DFT results

Q: What does DFT (r2SCAN) give for CdMgZnS3 (Cc)?
A: The calculated bandgap is 2.61 eV.

Q: What does rVV10 give for TiSn2S2Se4 (No. 164) (ε_biax = -1.5% in the (0001) plane)?
A: The calculated bandgap is 0.00 eV.

Task: estimate the PET-OMAD-S+D3(BJ) (machine-learned potential) result for rhombohedral bismuth telluride.
Answer: mean κ_lat (T = 300 K) 2.865 W/m-K, κph(300 K) perpendicular to the c axis 2.853 W/m-K, c-axis κ_lat at 300 K 2.888 W/m-K and directionally averaged lattice thermal conductivity at 300 K without isotope scattering 2.891 W/m-K
Experimentally, Bi2Te3 (R-3m) has a thermal conductivity of 1.6 W/(m K) (300 K), a thermal conductivity of 2 W/(m K) (single crystal, 2.3e+19 carriers per cm³, in the basal plane, 300 K, n-type) and a thermal conductivity of 0.007 W/(cm K) (along c, 298 K).

Q: What does DFT-PBEsol give for ZrBaAs2O8 (No. 164) (remark: without LO-TO splitting)?
A: The highest phonon wavenumber at q = 0 (without LO–TO splitting) is 966 1/cm.

Q: What does hybrid DFT (HSE06) give for MnBa2H7 (No. 8) (constrained to the Ba2ReH7 lattice)?
A: The calculated bandgap is 2.66 eV.

Q: What does DD-RSH-CAM+SOC give for Mg3ZnTi2O8 (R-3m)?
A: The calculated smallest valence-to-conduction band gap at the same k-point is 7.712 eV.

Q: What does DFT (LDA) give for MoZrP (No. 189)?
A: The average DOS within approximately ±0.2 eV of the Fermi level is 0.427 states/eV per atom.

Task: estimate the DFT-PBEsol result for ordered CsLiTe0.75Se0.25 (No. 107).
Answer: bulk modulus B 17 GPa

Task: estimate the PET-OMAD-S (machine-learned potential) result for Al7Ru (No. 123) (remark: without LO-TO splitting).
Answer: highest phonon wavenumber at q = 0 (without LO–TO splitting) 352 1/cm

Task: estimate the GW (G₀W₀@HSE06) result for PtSe2O8 (No. 12).
Answer: calculated bandgap 5.06 eV

Task: estimate the EAM (force field) result for AgTi (No. 123).
Answer: volume per atom 17.7 Å³ per atom
Measurements on AgTi (P4/mmm) find a volume of 17.17 Å³/atom (diffraction).

Task: estimate the DFT-PBEsol result for B3P2Sb (P3m1) (+0.75% biaxial strain in the (0001) plane).
Answer: strain-induced change in total energy 1.648 meV/atom and mean biaxial stress (tension positive) 2.597 GPa